Ba2SeTe (No. 166) (at the lattice parameters of Pb2SeTe) was studied in GGA-PBEsol, where its softest optical mode frequency at q = 0 (negative if unstable) equals 109.6 1/cm.

Within HSE, Ti2Pt2GeSi (No. 115) ((001) plane strained biaxially by +2.4%) is found to have a calculated minimum direct band gap of 1.503 eV.

Ti2TaNbCu8 (C2/m) (-1% biaxial strain in the (010) plane) was studied in r²SCAN, where its longest Ta bond length in the first coordination shell equals 2.742 Å and its out-of-plane strain ε⊥ for the (010) orientation equals 0.668 %.

YRhSe (F-43m) was studied in GGA-PBEsol, where its softest optical mode frequency at q = 0 (negative if unstable) equals 130.5 1/cm.

Within PET-OMAD-S (machine-learned potential), PtAg3 (No. 221) ((111) plane strained biaxially by -1%) is found to have an energy difference ΔE with respect to the unstrained lattice of 2.556 meV/atom and an average in-plane stress (tensile positive) of -2.643 GPa.

Within optB88-vdW, ScAg2Zn (No. 225) is found to have a volume of 17.7 Å^3/atom.

TiNbMoCo (No. 216) was studied in GGA-PBEsol, where its bulk elastic modulus equals 209 GPa.

Within SevenNet-0 (machine-learned potential), MoPtNi2 (No. 119) (remark: doubtful: it relaxed to a cell whose proportions differ from the given one's by over 8%) is found to have a modulus of rigidity (Hill average) of 40.92 GPa, an aggregate Young's modulus Y (VRH) of 115.3 GPa, an elastic stiffness constant C11 of 235.8 GPa, an elastic stiffness constant C12 of 191.2 GPa, an elastic stiffness constant C13 of 200.7 GPa and an elastic stiffness constant C33 of 258.2 GPa.

NaYRuH6 (No. 216) was studied in GGA-PBEsol (remark: without LO-TO splitting), where its ω_max(Γ) equals 1850 1/cm.

TaNiSi (No. 216) was studied in MACE-MPA-0 (machine-learned potential), where its volume equals 14.9 Å^3/atom.

MgLaAgAu (No. 160) was studied in WC, where its volume equals 22.8 Å^3/atom.

Within HISS+SOC, Ba3GeO (No. 74) is found to have a calculated minimum direct band gap of 0.354 eV and a hole effective mass mh* harmonically averaged over directions of 0.162 m₀. Experiment gives Ba3GeO (Pnma) an optical gap of 0.58 eV (at an unstated temperature, by diffuse reflectance, on a polycrystal).

BaMgZn2 (Amm2) was studied in HSE, where its transverse wave speed cT in a polycrystalline solid equals 1.724 km s⁻¹ and its elastic Debye temperature θD equals 188.1 K.

Sr4PbTe5 (No. 87) was studied in DFT-LDA, where its calculated minimum direct band gap equals 1.870 eV.

Within vdW-DF2, NiAs-type BaO (No. 194) ((10-10) biaxial strain, ε∥ = +2%, ε⊥ = 0) (remark: without LO-TO splitting) is found to have an ω_max(Γ) of 388 1/cm. Measurements on unstrained BaO (Fm-3m) find a highest zone-centre phonon of 146 cm⁻¹ (infrared TO mode).

Mo4GeSn3 (No. 187) was studied in MACE-MPA-0 (machine-learned potential) (remark: doubtful: it relaxed to a cell whose proportions differ from the given one's by over 8%), where its softest optical mode frequency at q = 0 (negative if unstable) equals -31.62 1/cm.

Within vdW-DF-cx, VWMoSi6 (Fmm2) (remark: doubtful: it includes the strain energy of another functional's geometry) is found to have an E_f of -0.46 eV per atom.

Within r²SCAN+rVV10, Ni2CuIn (I4/mmm) is found to have an E_f of -0.07 eV per atom.

Within HSE, NaAgGa2Te4 (No. 82) ((001) plane strained biaxially by -2.25%) is found to have an a-axis length of 6.508 Å, a lattice parameter c of 12.16 Å, a ρ of 5.033 g/cm³, a mean nearest-neighbour (NN) spacing of 2.696 Å, a shortest bond length from Te to its first coordination sphere of 2.627 Å and a longest Te bond length in the first coordination shell of 2.963 Å.

Ta2WZrSe8 (No. 156) was studied in rVV10, where its volume equals 23.3 Å^3/atom.

Within WC, La3GaO (No. 221) is found to have a volume of 24.2 Å^3/atom.

α-cristobalite SiO2 (No. 92) was studied in r²SCAN, where its static relative permittivity equals 3.9. Experiment gives it a static permittivity of 3.81 (cristobalite, ceramic, microwave frequency).

Within vdW-DF3-opt2, CdHg5Se2Te4 (Cm) (remark: doubtful: it includes the strain energy of another functional's geometry) is found to have an E_f of -0.17 eV per atom.

perovskite BiInO3 (No. 33) ((010) biaxial strain, ε∥ = +1.5%, ε⊥ = 0) was studied in r²SCAN, where its calculated bandgap energy equals 3.45 eV.

CdB2SiO6 (No. 148) was studied in MACE-MPA-0 (machine-learned potential), where its volume equals 9.4 Å^3/atom.

Within MACE-MPA-0 (machine-learned potential), BaY2O2 (No. 139) is found to have a modulus of rigidity (Hill average) of 14.09 GPa, an aggregate Young's modulus Y (VRH) of 36.88 GPa, an elastic stiffness constant C11 of 65.98 GPa, an elastic stiffness constant C12 of 17.34 GPa, an elastic stiffness constant C13 of 19.65 GPa and an elastic stiffness constant C33 of 46.57 GPa.

Within LAK, TiRu2AgAl2 (Cmmm) (remark: doubtful: it includes the strain energy of another functional's geometry) is found to have an E_f of -0.46 eV per atom.

MgHgZnSe3 (No. 156) ((11-20) plane strained biaxially by -1%) was studied in HSE, where its softest optical mode frequency at q = 0 (negative if unstable) equals 30.53 1/cm.

Within GGA-PBEsol, TiGeO4 (No. 119) ((001) plane strained biaxially by -1.2%) (remark: doubtful) is found to have a κL (⊥ c, 300 K) of 22.92 W/(m K) and a κl,avg (300 K, no isotope scattering) of 20.05 W/(m K).

MgBe2Te3 (No. 9) was studied in r²SCAN, where its volume equals 26.0 Å^3/atom.

Sr4SbBiO (No. 107) was studied in r²SCAN+D3(BJ), where its conduction-band effective mass equals 0.24 m₀.

Within GGA-PBEsol, Cs2AgBiBr6 (No. 225) ((001) biaxial strain, ε∥ = +1.5%, ε⊥ = 0) is found to have an energy difference ΔE with respect to the unstrained lattice of 2.701 meV/atom and an average in-plane stress (tensile positive) of 0.828 GPa.